Ba6TeSe2S3 in C2/m, (71-2) surface, ending in Ba2SeS (out of Ba6TeSe2S3) over Ba6TeSe2S3, from the bulk band edges by r2SCAN+rVV10 → ionization potential 4.36 eV
SrTi4O8 in P-1, (011) surface, ending in half a plane of O over half a plane of O and Ti, from the bulk band edges by HSE06 → ionization potential 5.69 eV
(101)-oriented chalcopyrite AgAlTe2 surface, outermost layer Te, subsurface Al, from the bulk band edges by HSE06 → ionization potential 5.70 eV
(-212)-oriented Ge7Si25 surface in P1, outermost layer Ge2Si14, subsurface Ge5Si11, from the bulk band edges by HSE06 → ionization potential 5.21 eV
(100)-oriented Pb3O4 surface in Pbam, outermost layer 2 O, subsurface 3 Pb, from the bulk band edges by HSE06 → ionization potential 6.47 eV
(001)-oriented ThCr2Si2-type BaZn2P2 surface, outermost layer half a layer of Ba, subsurface P, from the bulk band edges by r2SCAN (remark: The ionisation energy lies outside the usual range, so it may be wrong) → ionization potential 1.15 eV; vs experimental value: BaZn2P2 (I4/mmm): ionisation energy = 4.9 eV (powder, photoelectron yield spectroscopy)
(110)-oriented CsCeSiS4 surface in Pnma, outermost layer S (out of 3 S), subsurface Cs, 2 S (out of 3 S), Si, CeS, CeS, Si and 3 S, from the bulk band edges by r2SCAN+rVV10 → ionization potential 4.05 eV
(0001)-oriented Bi2S3 surface in R-3m, outermost layer S, subsurface Bi, from the bulk band edges by r2SCAN+rVV10 → ionization potential 6.30 eV
(101)-oriented RbBaPS4 surface in Pnma, outermost layer Rb, subsurface 2 S, from the bulk band edges by r2SCAN+rVV10 → ionization potential 4.95 eV
(001)-oriented Ba2TiS4 surface in P21/m, outermost layer Ba, subsurface S, from the bulk band edges by r2SCAN+rVV10 → ionization potential 4.64 eV
wurtzite InSb in P63mc, (21-30) surface, ending in InSb over InSb, from the bulk band edges by r2SCAN+rVV10 → ionization potential 4.63 eV; vs experimental value: InSb (F-43m): ionisation energy = 4.8 eV (photoemission threshold)
(01-12)-oriented Ti2Ru3As2 surface in R3m, outermost layer As, subsurface As and 2 Ru, from the bulk band edges by HSE06 → ionization potential 5.13 eV
(10-1)-oriented Sn2TeSe6 surface in C2/m, outermost layer half a layer of Se, subsurface half a layer of Se, Sn, Se and Sn, from the bulk band edges by r2SCAN+rVV10 → ionization potential 5.84 eV
NaH in Fm-3m, (110) surface, ending in NaH over NaH, from the bulk band edges by HSE06 → ionization potential 5.08 eV
(100)-oriented AgB3O5 surface in Pna21, outermost layer O, subsurface O and B, from the bulk band edges by r2SCAN → ionization potential 8.01 eV
(100)-oriented Ba3GeO surface in Pnma, outermost layer 2 Ba, subsurface Ge, from the bulk band edges by r2SCAN+rVV10 → ionization potential 1.80 eV